Nd3GaO6 (Cmc21): theory against experiment

Volume: calculated: HSE06+D3 14.52 Å³/atom; HSE06 14.89 Å³/atom; r²SCAN 14.94 Å³/atom; r2SCANh 14.87 Å³/atom | expt.: 14.77 Å³/atom (diffraction)